Computed values

[PET-MAD-S 1.6 (machine-learned potential)] N-phase NbNaO₃: volume = 11.9 Å^3/atom; vs measured: volume 11.93 Å³/atom (84 K, diffraction)
[PET-MAD-S 1.6+D3(BJ) (machine-learned potential)] SnZrS₄ [No. 10]: volume = 23.0 Å^3/atom
[PBE] Al₂NiTa [No. 119]: volume = 14.8 Å^3/atom
[MACE-MPA-0 (machine-learned potential)] TiTaNbC3 [I4mm]: volume = 10.9 Å^3/atom
[PBEsol] PtRh [No. 166]: volume = 14.3 Å^3/atom
[PBEsol] WSnS4 [Imma]: volume = 22.3 Å^3/atom
[MACE-MPA-0 (machine-learned potential)] Rb₂Se₃ [No. 36] (remark: doubtful: it relaxed to a cell whose proportions differ from the given one's by over 8%): volume = 36.3 Å^3/atom; vs measured: volume 34.02 Å³/atom (diffraction)
[PBEsol] In₂CuAgPd₄ [No. 6]: volume = 15.6 Å^3/atom
[PBEsol] PbGe [No. 156]: volume = 26.4 Å^3/atom
[PBE] Al₃Sb₂As [No. 156]: volume = 28.0 Å^3/atom
[r2SCAN] Sn2GeSi7C2 [Cm]: volume = 18.4 Å^3/atom
[r2SCAN] Cs3RbO2 [R-3m]: volume = 33.5 Å^3/atom
[PBE] FeB-type MnB [Pnma]: volume = 8.3 Å^3/atom; vs measured: volume 8.59 Å³/atom (300 K, diffraction)
[rigid-ion Morse (force field)] ZrTiSrBaO₆ [No. 47]: volume = 13.5 Å^3/atom
[PBE] rock salt ScP: volume = 18.7 Å^3/atom; vs measured: volume 18.74 Å³/atom (diffraction)
[r2SCAN] Ge₅C₃ [No. 215]: volume = 14.4 Å^3/atom
[PBE+D3(BJ)] GaInPSb [No. 25]: volume = 27.3 Å^3/atom
[PBE] Ga₃AlIn₂N₆ [No. 8]: volume = 12.9 Å^3/atom
[PBE+D3(BJ)] ordered Mo₀.₇₅W₀.₂₅O₂ [No. 187]: volume = 11.5 Å^3/atom
[PBE] ordered Li₂Se₀.₂₅S₀.₇₅ [No. 221]: volume = 16.2 Å^3/atom
[PBE] InAlGa₆P₈ [No. 6]: volume = 21.5 Å^3/atom
[PBEsol] Al₂ScInO₆ [No. 146]: volume = 10.0 Å^3/atom
[MACE-MPA-0+D3(BJ) (machine-learned potential)] GaCa₄LiAs₄ [No. 8]: volume = 23.2 Å^3/atom
[PBEsol] cristobalite-type GeO₂ [No. 92]: volume = 14.9 Å^3/atom; vs measured: GeO2 (P42/mnm): volume 9.26 Å³/atom (diffraction)